First-principles data

compound	symmetry	case	theory	remark	calculated band-gap energy [eV]	lab value
C16H6Cl2N4	No. 14	-	HSE06+D3(BJ)	-	2.3	-
Ag3AsO4	No. 161	-	GW (G0W0@HSE06)	-	1.8	Ag3AsO4 (P-43n): band gap = 1.55 eV (powder, diffuse reflectance)
O11Sc2Si4	No. 2	-1.6% [100] uniaxial strain	HSE06+D3(BJ)	-	6.0	-
PSbSc2	No. 194	in the unit cell of Sc2PBi	HSE06	-	0.0	-
C10H4Cl2N4S4	P21/c	-	vdW-DF2	-	1.5	-
AlCu2Rh2Ti3	No. 25	-	HSE06	-	0.0	-
C6H4ClNO	No. 4	-	DD-r2SCANH	-	3.4	-
Al4CoNi2Pt	No. 99	-	HSE06	-	0.0	-
rhombohedral Bi2Te3	R-3m	+0.8% uniaxial strain along [0001]	HSE06+D3	-	0.9	unstrained Bi2Te3 (R-3m): band gap = 0.15 eV (300 K)
BaSe3Ti	No. 156	in the unit cell of BaTiS3	PBEsol	-	0.4	unstrained BaSe3Ti (P31c): band gap = 0.2 eV (lowest absorption edge in polarised infrared transmission)
GdMg2Pd	No. 139	-	LDA (VWN)	-	0.0	-
NOSb	No. 24	-	MS2	-	1.7	-
HgO2Zn	No. 166	(10-10) plane strained biaxially by -0.8%	HSE06	doubtful: a label or description may not fit the structure that was computed	2.4	-
Al3GaN2P2	No. 156	(11-20) plane strained biaxially by +0.75%	r²SCAN	-	0.0	-
Ag3Ru4W	No. 139	-	HSEsol	-	0.0	-
C4FeO4	No. 72	-	HSE06	-	3.1	-